Simulation summary

Calculations on InB3P4 (P-43m) (+1.6% uniaxial strain along [111]) with GGA-PBE yield a V/N of 15 Å^3/atom.
With PET-MAD-S 1.6 (machine-learned potential), we obtain for tetragonal LiAu3 (I4/mmm) (under biaxial strain of +2.25% in the (001) plane) an E_strain of 4.045 meV/atom and a mean in-plane stress (negative in compression) of 1.489 GPa.
Calculations on orthorhombic Cd2TiO4 (Pbam) (keeping the Cd2SnO4 lattice) with GGA-PBE (remark: without LO-TO splitting) yield a top zone-centre optical mode of 599 cm^-1.
With GGA-PBE, we obtain for tetragonal Ba2ScTaO6 (P4/mmm) (under biaxial strain of +1.5% in the (110) plane) a lowest q = 0 optical phonon frequency ν_opt (minus sign if imaginary) of -142.6 cm^-1.
Calculations on In6P3As2Sb (P3m1) (-0.5% biaxial strain in the (0001) plane) with rev-vdW-DF2 yield a calculated E_gap of 0.0 eV.
With GGA-PBEsol, we obtain for monoclinic Ga3Al3N5As (Cm) a D(E) averaged from about 0.4 eV below to about 0.4 eV above E_F of 0.049 states/eV per atom.
Calculations on ZnSnS2 (P-6m2) with rev-vdW-DF2 yield a formation energy from the elements of -0.5 eV atom⁻¹.
With CHGNet 0.3.0 (machine-learned potential), we obtain for trigonal TaWTi2N4 (P3m1) (+1.6% axial strain in the [0001] direction) an E_strain of 2.775 meV/atom and an applied uniaxial stress (σ > 0 for tension) of 5.397 GPa.
In the lab, Se (P21/c) at ambient pressure shows a volume of 28.47 Å³/atom (173 K, diffraction). With MACE-MPA-0 (machine-learned potential), we obtain for Se (C2/m) (at 1.5 GPa) (remark: doubtful: it relaxed to a cell whose proportions differ from the given one's by over 8%) a V/N of 23 Å^3/atom.
With GW (G0W0@PBE), we obtain for monoclinic GaAl2BN4 (Cm) a calculated E_gap of 4.3 eV.
In the lab, AlN (F-43m) shows a smallest direct gap of 5.93 eV (film, spectroscopic ellipsometry). With RPBE, we obtain for AlN (P63/mmc) (started as NiAs type) a calculated minimum vertical band gap of 4.673 eV.
Measurements on Au (Fm-3m) find a bulk modulus of 167 GPa (fcc, 298 K). Calculations on fcc gold with GGA-PBE yield a bulk modulus K of 147 GPa.
Calculations on monoclinic Ge3C (P2_1/m) with r²SCAN yield a mean bond length between the C site and its 4 nearest neighbours of 2.062 Å.
Calculations on cubic PbSrFeBiO6 (F-43m) with r²SCAN (remark: not the ground state) yield a largest single-site spin moment (m_max) of 4.015 μB.
Experimentally, unstrained YBi2O4Cl (P4/mmm) has a band gap of 2.5 eV (powder, diffuse reflectance). Calculations on tetragonal YBi2O4Cl (P4/mmm) (under biaxial strain of +0.75% in the (110) plane) with GGA-PBEsol yield a calculated E_gap of 1.3 eV.
Calculations on MoSi4C5 (P3m1) (-1.5% uniaxial strain along [0001]) with GFN1-xTB (tight binding) yield a V/N of 12 Å^3/atom.